First-principles data

RbBiGeS4 (P21/c) | rev-vdW-DF2 | formation energy -0.7 eV/atom
AsSeI (P2_1/c) | vdW-DF-cx | calculated least direct gap 1.08 eV
Sn2RbBr5 (I4/mcm) | vdW-DF3-opt2 | volume 31 Å³/atom
CaF2 (Fm-3m) | GGA-PBE | lattice constant a 5.510 Å; vs experiment: a = 5.463 Å (cubic, 300 K)
Rh (Fm-3m) | B3LYP | Debye temperature 465 K; vs experiment: Debye temperature = 512 K (compiled low-temperature limit)
Cs2SnP2Se6 (P21/c) | RPBE (remark: it relaxed far from the starting structure) | formation energy -0.6 eV/atom
RbClO3 (R3m) | HSE06+D3 (remark: without LO-TO splitting) | highest zone-center phonon frequency 1000 cm-1
Mg2GeSe4 (Pnma), on the r2SCAN structure | r2SCANh | calculated band gap 2.5 eV; vs experiment: band gap = 2.02 eV (orthorhombic, single crystal)
Ag2WO4 (Pnn2), on the r2SCAN structure | B3LYP | calculated least direct gap 3.27 eV; vs experiment: optical gap = 3.22 eV (at an unstated temperature, on a commercial sample)
V2CaO6 (C2/m) | GGA-PBE (remark: it relaxed far from the starting structure) | calculated band gap 2.7 eV
La10OSe14 (I41/acd) | r2SCANh | formation energy -2.5 eV/atom
ZrSiS (P4/nmm) | RPBE | formation energy -1.1 eV/atom
CdIn2S4 (Fd-3m) | PBE0 | static dielectric constant 12; vs experiment: static permittivity = 17
colquiriite AlCaLiF6 | PBE0 | volume 12 Å³/atom; vs experiment: volume = 11.63 Å³/atom (diffraction)
alpha-Li2IrO3 (C2/m) | vdW-DF-cx (remark: without LO-TO splitting) | highest zone-center phonon frequency 599 cm-1; vs experiment: highest zone-centre phonon = 640 cm⁻¹ (powder, micro-Raman)
K2NiF4-type RuSr2O4 | r2SCAN+D4 | volume 14 Å³/atom; vs experiment: volume = 13.60 Å³/atom (diffraction)